SnYb (P4/mmm); r²SCAN; ρ: 9.18 g/cm^3; E_hull (compound itself excluded from the hull): 13 meV atom⁻¹; cohesive energy per atom: 3.37 eV per atom; DOS at EF: 0.61 per eV per atom
RbErO2 (R-3m); r²SCAN; atomic volume: 16.6 Å^3/atom [experimental value: volume 16.66 Å³/atom (diffraction)]